According to PBE+U, Rb₂ZnV₂O₇ (space group Cc) has a formation energy per atom of -2.3 eV atom⁻¹.

According to PBEsol, ScTaO₄ (space group Cmmm) (remark: doubtful) has an effective mass of electrons of 0.86 m₀.

According to vdW-DF-C09, FeCoF4 (space group Cmmm) (-1.6% uniaxial strain along [010]) has a V/N of 12 A^3/atom.

At the PBE level, HfTi₃Si₂Ge₂ (space group Pm) shows an electronic DOS in a window of about ±0.2 eV centered on the Fermi energy of 0.296 states/eV per atom.

As measured, LuPt2Si2 (I4/mmm) has a volume of 16.67 Å³/atom (diffraction). According to PBE, LuPt2Si2 (space group I4/mmm) has a V/N of 17 A^3/atom.

At the PW91 level, AlBN2 (space group P-4m2) shows a computed Eg of 3.1 eV.

At the PBEsol level, Mg2CdZnO4 (space group P3m1) (-1% biaxial strain in the (11-20) plane) shows a strain energy per atom of 1.238 meV per atom and a ⟨σ∥⟩ (tension positive) of -1.515 GPa.

At the PBE level, pyrochlore La2Hf2O7 (space group Fd-3m) shows a computed minimum vertical band gap of 4.599 eV.

According to PBE+D3(BJ), PbCdI₄ (space group P3m1) ((0001) plane strained biaxially by +1.2%) has a frequency of the lowest Γ-point optical mode (negative values denote imaginary frequencies) of 16.06 cm-1.

According to rev-vdW-DF2, Mn₃Ni₃AsP₂ (space group P-6) ((0001) plane strained biaxially by +2.4%) has an electronic DOS in a window of about ±0.2 eV centered on the Fermi energy of 0.704 states/eV per atom, a spin polarisation near the Fermi level of -66.23 % and a maximum site-projected spin moment of 2.316 Bohr magnetons.

Measurements on unstrained NiMn (L1_0, P4/mmm) find a band gap of 0 eV (a metal, no gap). According to WC, CsCl-type NiMn (strained +4.5% in shear between [001] and [110]) has a computed Eg of 0.0 eV.

At the PBE level, Mn₂CoP (space group I-4) shows a unit-cell edge length a of 9.113 angstrom and a c lattice constant of 4.498 angstrom.

According to PBEsol, NaMnH₃ (space group Pm-3m) ((111) plane strained biaxially by +0.75%) (remark: not the ground state) has a V/N of 10 A^3/atom.

Experiment gives KMgF3 (Pm-3m) a shear modulus of 48.86 GPa (perovskite, single crystal, 298 K, Hill average of single-crystal constants, ultrasonic pulse), a C11 of 138.5 GPa (298 K, ultrasonic pulse superposition), a C12 of 43.6 GPa and a C44 of 50 GPa (298 K, ultrasonic pulse superposition). According to LDA, parascandolaite (KMgF₃) has an arithmetic mean of the Voigt and Reuss shear moduli of 55.44 GPa, an isotropic Young's modulus in the Voigt–Reuss–Hill (VRH) scheme of 138.2 GPa, an elastic stiffness constant C11 of 179.3 GPa, an elastic stiffness constant C12 of 46.92 GPa and an elastic stiffness constant C44 of 49.23 GPa.

At the HSE06 level, ordered AlP₀.₅Sb₀.₅ (space group R3m) shows a computed Eg of 1.1 eV.

According to PBEsol, ZrGeO4 (space group P-4m2) has a unit-cell edge length a of 3.434 angstrom, a c lattice constant of 5.369 angstrom, a theoretical density of 5.976 g/cm3, a mean nearest-neighbour distance of 1.951 angstrom, a smallest first-neighbour distance of germanium of 1.919 angstrom and a distance from Ge to its farthest first-shell neighbor of 1.919 angstrom.

As measured, AlAs (F-43m) has a volume of 22.67 Å³/atom (diffraction). According to LAK, rock-salt AlAs (space group Fm-3m) has a V/N of 18 A^3/atom.

At the PBE+D3(BJ) level, Sb₄As₃I₃ (space group C2/m) ((001) plane strained biaxially by +2%) shows a V/N of 30 A^3/atom.

According to PET-OMat-S (machine-learned potential), ordered Sn₁.₅Si₁.₅C (space group P3m1) has a V/N of 18 A^3/atom.

Experimentally, InN (P63mc) has a volume of 15.39 Å³/atom (diffraction). At the PBE level, cubic InN shows a V/N of 16 A^3/atom.

At the r2SCAN level, Pb₃ZrTi₂O₉ (space group P4mm) shows a computed Eg of 2.2 eV.

According to MACE-MPA-0 (machine-learned potential), ZrV2H4 (space group I41/a) (+3.6% biaxial strain in the (110) plane) has a V/N of 9 A^3/atom.

According to PET-MAD-S 1.6 (machine-learned potential), LiAlPI (space group P6₃mc) ((0001) plane strained biaxially by +1%) has a V/N of 27 A^3/atom.

According to r2SCAN, ordered CsI₀.₅Br₀.₅ (space group Fm-3m) has an incompressibility of 13 GPa.

According to PBE, Sr₂ZrRuO₆ (space group C2/m) (ε = -2.4% along [001], all other strain components zero) has an electronic DOS in a window of about ±0.2 eV centered on the Fermi energy of 0.265 states/eV per atom, a spin polarisation near the Fermi level of -98.38 %, a maximum site-projected spin moment of 1.404 Bohr magnetons and a uniaxial stress (+ tensile, − compressive) of -7.258 GPa.

According to PBE, ScLuO3 (space group P3m1) has a hole eff. mass (directional harmonic avg.) of 0.860 m₀.

According to r2SCAN, CaMn₂Sb₂ (space group P-3m1) ((0001) plane strained biaxially by -1.6%) has a V/N of 26 A^3/atom.

At the PBEsol level, GaAl6P7 (space group R3m) shows a computed minimum vertical band gap of 1.992 eV.

According to r²SCAN+D3(BJ), NbS₂Cl₂ (space group C2/m) (ε = -2.4% along [100], all other strain components zero) has a hole eff. mass (directional harmonic avg.) of 2.322 m₀, a strain energy per atom of 3.816 meV per atom and a uniaxial stress (+ tensile, − compressive) of -2.198 GPa.

At the PET-MAD-S 1.6 (machine-learned potential) level, Hg4STe3 (space group P-4m2) shows a V/N of 33 A^3/atom.

At the PBEsol level, CdSnP₂ (space group P3m1) (ε = +1.5% along [11-20], all other strain components zero) shows an electronic DOS in a window of about ±0.2 eV centered on the Fermi energy of 0.163 states/eV per atom, a Fermi velocity averaged over the Fermi surface of 2.867 10⁵ m/s, a strain energy per atom of 1.372 meV per atom and a uniaxial stress (+ tensile, − compressive) of 1.328 GPa.

As measured, Li (Im-3m) has a volume of 21.61 Å³/atom (293 K, diffraction). According to RPBE, bcc Li has a V/N of 21 A^3/atom.